DFT results

[MACE-MPA-0 (machine-learned potential)] Au2AgPd (P-6m2): volume per atom = 17.3 A^3/atom
[DFT-PBEsol] monoclinic ordered AlAs0.75Sb0.25 (Cm): volume per atom = 24.4 A^3/atom
[AM05] rhombohedral ordered Ga1.5Al0.5O3 (R3): volume per atom = 9.5 A^3/atom
[PBE+D4] triclinic Ag4NaCl5 (P-1): volume per atom = 21.5 A^3/atom
[rev-vdW-DF2] monoclinic ordered SnS1.5Se0.5 (C2/m): volume per atom = 24.0 A^3/atom
[MACE-MPA-0+D3(BJ) (machine-learned potential)] ilmenite-type magnesium metastannate: volume per atom = 11.4 A^3/atom
[PBE+D3(BJ)] rhombohedral PtPdAsI (R3m): volume per atom = 20.9 A^3/atom
[rev-vdW-DF2] trigonal GeBrI (P3m1): volume per atom = 32.4 A^3/atom
[SevenNet-0 (machine-learned potential)] cinnabar-type mercuric telluride: volume per atom = 33.2 A^3/atom; vs experiment: HgTe (F-43m): volume 33.70 Å³/atom (diffraction)
[DFT-PBEsol] InGaPAs (P3m1): volume per atom = 24.0 A^3/atom
[DFT (LDA)] tetragonal ordered InSb0.5As0.25P0.25 (P-42m): volume per atom = 29.9 A^3/atom
[GFN1-xTB (tight binding)] monoclinic carborundum (SiC) (Cm): volume per atom = 11.9 A^3/atom; vs experiment: SiC (51-layer polytype, R3m): volume 10.34 Å³/atom (diffraction)
[rigid-ion Morse (force field)] θ-Al2O3 (C2/m): volume per atom = 8.9 A^3/atom; vs experiment: volume 9.37 Å³/atom (diffraction)
[PET-OMat-S (machine-learned potential)] hcp metallic rhodium (P6_3/mmc): volume per atom = 14.1 A^3/atom; vs experiment: Rh (Fm-3m): volume 13.75 Å³/atom (diffraction)
[DFT-PBEsol] VSiGe (F222): volume per atom = 13.4 A^3/atom
[DFT-PBEsol] orthorhombic Ni3Co2 (Immm): volume per atom = 10.4 A^3/atom